DFT results

Calculations on Cs2TlNiF6 (space group Fm-3m) with LDA yield a DOS within ~0.2 eV of EF of 0.299 states/eV per atom, a spin polarization near EF of 97.60 % and a highest spin moment of any atom of 0.876 μB.

Calculations on hcp Co with LDA yield a DOS within ~0.2 eV of EF of 0.817 states/eV per atom, a spin polarization near EF of -63.61 %, a GH of 127.3 GPa, a Young's modulus (Voigt–Reuss–Hill average) of 329.2 GPa, a C11 of 444.6 GPa and a C12 of 208.7 GPa. As measured, it has a shear modulus of 79.92 GPa (hcp (A3)), a Young's modulus of 207 GPa (hcp, average), a C11 of 295 GPa (ε, hcp, single crystal) and a C12 of 165 GPa (hcp, single crystal, 298 K, adiabatic).

Calculations on Sr₂TiMnO₆ (space group P4/mmm) (same cell size and shape as Ca₂TiMnO₆) with AM05 (remark: doubtful) yield a DOS within ~0.2 eV of EF of 0.101 states/eV per atom and a spin polarization near EF of 89.13 %.

With GGA-PBE, we obtain for Cu₃Zn₂ (space group R-3m) (+3% (0001) biaxial strain) (remark: doubtful) a DOS within ~0.2 eV of EF of 0.357 states/eV per atom.

With GGA-PBEsol, we obtain for CuSn₄ (space group Ccce) (-1% uniaxial deformation along [010]) a DOS within ~0.2 eV of EF of 0.438 states/eV per atom.

With r²SCAN, we obtain for rocksalt NbC a DOS within ~0.2 eV of EF of 0.353 states/eV per atom and an average Fermi velocity of 8.449 10⁵ m/s.

With BLYP, we obtain for CsCl-type AuZn a DOS within ~0.2 eV of EF of 0.257 states/eV per atom, an average Fermi velocity of 15.23 10⁵ m/s, a GH of 8.26 GPa, a Young's modulus (Voigt–Reuss–Hill average) of 23.99 GPa, a C11 of 87.11 GPa and a C12 of 82.70 GPa. In experiments on it, the C11 is 141.8 GPa (single crystal, ultrasonic pulse echo) and the C12 is 133.9 GPa (single crystal, experiment).

With optB88-vdW, we obtain for Sc4IrCuZn2 (space group R-3m) (on the lattice of Lu4IrCuZn2) a DOS within ~0.2 eV of EF of 0.629 states/eV per atom.

With LDA, we obtain for Heusler MnFe2Al (space group Fm-3m) (remark: not the ground state; doubtful) a DOS within ~0.2 eV of EF of 0.614 states/eV per atom and a spin polarization near EF of 86.42 %.

With r²SCAN, we obtain for AgAu₄Pd (space group P-6m2) (pressurized to 3 GPa) (remark: doubtful) a DOS within ~0.2 eV of EF of 0.307 states/eV per atom.

With LDA, we obtain for hcp Au (space group P63/mmc) (+1% biaxial strain in the (11-20) plane, other dimensions held) (remark: doubtful) a DOS within ~0.2 eV of EF of 0.318 states/eV per atom.

With r²SCAN, we obtain for PtIrGeSi (space group Pm) (same cell size and shape as PtNiGeSi) a DOS within ~0.2 eV of EF of 0.148 states/eV per atom.

With r²SCAN, we obtain for Ti2TaVSi4 (space group Pmm2) (+1.5% biaxial strain in the (001) plane) a DOS within ~0.2 eV of EF of 0.436 states/eV per atom.

Calculations on Ga2CO (space group P3m1) with optB88-vdW yield a DOS within ~0.2 eV of EF of 0.136 states/eV per atom.

Calculations on Co₂Ni₂SiGe₃ (space group Pm) (-2% uniaxial deformation along [010]) with LDA yield a DOS within ~0.2 eV of EF of 0.374 states/eV per atom, a strain energy of 0.773 meV atom⁻¹ and an axial stress under uniaxial loading (tensile positive) of -1.180 GPa.

With GGA-PBE, we obtain for IrCoNi₂Si₄ (space group Pm) (+2.4% (001) biaxial strain) a DOS within ~0.2 eV of EF of 0.347 states/eV per atom, a strain energy of 13.15 meV atom⁻¹ and an average of the two in-plane principal stresses (tension taken as positive) of 6.666 GPa.

With optB88-vdW, we obtain for PtMoSe₃Te (space group P3m1) a DOS within ~0.2 eV of EF of 0.530 states/eV per atom.

Calculations on a sheet of W2NbS3Se3 with GGA-PBE yield a DOS within ~0.2 eV of EF of 0.396 states/eV per atom.

Calculations on Al₄AsSb₃ (space group Cmmm) (pressurized to 2 GPa) with r²SCAN yield a DOS within ~0.2 eV of EF of 0.419 states/eV per atom.

With SCAN, we obtain for Pt₄Pd (space group R-3m) (+1.6% (0001) biaxial strain) a DOS within ~0.2 eV of EF of 1.709 states/eV per atom.

Calculations on Zr₂CN (space group P4/mmm) (+1.2% (001) biaxial strain) with GGA-PBE yield a DOS within ~0.2 eV of EF of 0.258 states/eV per atom, an average Fermi velocity of 7.824 10⁵ m/s, a strain energy of 5.821 meV atom⁻¹ and an average of the two in-plane principal stresses (tension taken as positive) of 6.173 GPa.

Calculations on Au₂CuIn (space group P4/mmm) (+3% equibiaxial strain in (001), other strain components zero) with GGA-PBEsol yield a DOS within ~0.2 eV of EF of 0.311 states/eV per atom and an average Fermi velocity of 11.01 10⁵ m/s.

With GGA-PBEsol, we obtain for PdNiIn₃ (space group P3m1) a DOS within ~0.2 eV of EF of 0.307 states/eV per atom.

With GGA-PBE, we obtain for LiCaMg₂ (space group P4/mmm) (remark: doubtful) a DOS within ~0.2 eV of EF of 0.561 states/eV per atom.